First-principles data

Calculations on Fe2Co7 (P-62m) with DFT-PBEsol yield a volume of 11 Å³/atom.
With vdW-DF, we obtain for Pb3TaZr2O9 (P-3m1) (on the lattice of Pb3TaTi2O9) a density of states within about 0.4 eV of the Fermi level of 0.293 states/eV per atom.
Calculations on LiZrRhSi (F-43m) with DFT-r2SCAN yield an elastic constant C44 of 99.94 GPa, a Poisson's ratio (Hill average) of 0.290, a longitudinal speed of sound in a polycrystal of 6.259 km/s, a transverse speed of sound in a polycrystal of 3.405 km/s and an elastic Debye temperature of 461.6 K.
With HISS, we obtain for HfPtIn5 (P4/mmm) a density of states within about 0.2 eV of the Fermi level of 0.311 states/eV per atom.
When TiS2 (P-3m1) is measured, the formation enthalpy is -1.475 eV/atom (powder, combustion calorimetry). With OFR2, we obtain for titanium disulphide (C2/m) (remark: doubtful: it includes the strain energy of another functional's geometry) a formation energy of -1.5 eV/atom.
With BEEF-vdW, we obtain for Ag3HfRh8 (P3m1) a density of states within about 0.4 eV of the Fermi level of 1.084 states/eV per atom.
With r2SCAN+D3(BJ), we obtain for LiCdCl3 (Cmc2_1) a volume of 23 Å³/atom.
Calculations on Li2UO3 (C2/m) with PBEsol+U+SOC yield a net magnetic moment of 0.3 μB/atom.